Computed values

Within r²SCAN+SOC, C3H3O3N3 in C2/c is found to have a VB spin splitting of 0.00 meV, a valence-band linear Rashba/Dresselhaus spin-splitting coefficient of 0.00 eV Å, a conduction-band spin splitting Δ_c of 0.00 meV and a conduction band spin splitting parameter α_c of 0.00 eV Å.

Within r2SCAN, Ga5Hf2 in P4/mbm is found to have a plasma energy ħω_p of 3.14 eV, a r.m.s. Fermi speed of 3.20 ×10⁵ m/s, a ρλ of 19.2 ×10⁻¹⁶ Ω m², a lowest Drude plasma frequency of 2.56 eV, a maximum plasma energy ħω_p of 4.05 eV and a product of bulk resistivity and mean free path (ρ_0λ) along the optimal axis of 12.9 ×10⁻¹⁶ Ω m².

Pd6Ca2P in C2/m was studied in r2SCAN, where its reflectance at a wavelength of 450 nm equals 48 %, its reflectance at a wavelength of 550 nm equals 50 %, its reflectance at a wavelength of 633 nm equals 52 % and its reflectance at a wavelength of 650 nm equals 52 %.

Within r2SCAN, CuNaSe in P4/nmm is found to have an electric field gradient V_zz at Na of 0.037 ×10²¹ V/m², an EFG asymmetry (Na) of 0.00, a Na quadrupolar coupling magnitude of 0.093 MHz, a Na NQR frequency ν_NQR (highest line) of 0.046 MHz, an electric field gradient V_zz at Cu of -0.36 ×10²¹ V/m² and an EFG asymmetry (Cu) of 0.00.

Within r²SCAN+rVV10, PuCuBaTe3 in Cmcm is found to have a hull distance of 0.0 meV per atom, an atomisation energy per atom of 4.28 eV per atom and a mass per unit volume of 7.21 g cm⁻³.

Within r²SCAN+rVV10 shifted to the HSE06 gap, ThSrK2S4 in P2/m is found to have a direct absorption onset at α = 1 μm⁻¹ of 3.84 eV, a computed E_onset − E_g of 0.60 eV, a direct absorption onset at α = 10 μm⁻¹ of 4.16 eV, a coefficient of direct absorption for 589 nm light of 0.00 per μm and a limiting efficiency of a 0.5-micrometre-thick solar cell based on the direct absorption spectrum of 0.8 %.

TaYS4 in C2/c was studied in r²SCAN+rVV10, where its E_form equals -1.54 eV per atom.

In the lab, YOF (R-3m) shows a band gap of 7.2 eV (powder). tetragonal yttrium oxide fluoride was studied in HSE06, where its computed min. direct gap equals 6.70 eV and its computed band-gap energy (incl. SOC) equals 6.45 eV.

Within r2SCAN, PuPbNa2S4 in P2/m is found to have an E_form of -1.42 eV per atom.

Co2SrGe2 in I4/mmm was studied in r2SCAN, where its bulk modulus K equals 71 GPa.

lithium terbium polyphosphate in C2/c was studied in r2SCAN (remark: 4f levels left out), where its computed min. direct gap equals 6.95 eV.

ZnSrBa4 in P4/mmm was studied in r2SCAN, where its PDOS(E_F) of barium 5d orbitals per eV per atom of Ba equals 0.66, its PDOS(E_F) of strontium 4d orbitals per eV per atom of Sr equals 0.28 and its PDOS(E_F) of zinc 3d orbitals per eV per atom of Zn equals 0.005.